DFT results

| crystal | space group | functional | average volume per atom [Å³ per atom] | lab value |
|---|---|---|---|---|
| r-BN | R3m, No. 160 | rev-vdW-DF2 | 8.9 | BN (F-43m): volume = 5.91 Å³/atom (diffraction) |
| tetragonal CsLiBr2 | P4/nmm, No. 129 | PET-MAD-S 1.6 (machine-learned potential) | 33.3 | - |
| tetragonal CdInGaSe4 | I-4, No. 82 | SevenNet-l3i5 (machine-learned potential) | 28.6 | - |
| rhombohedral InAlAsSb | R3m, No. 160 | PET-MAD-S 1.6 (machine-learned potential) | 28.6 | - |
| luzonite-type In3GaAs4 | P-43m | DFT-r2SCAN | 27.0 | - |
| Heusler Ni2MnSn | - | DFT-PBE | 13.9 | volume = 13.85 Å³/atom (diffraction) |
| BiSbSe2S | R3m | PBE+D3(BJ) | 26.3 | - |
| B1 HfC | - | DFT-PBE | 12.3 | - |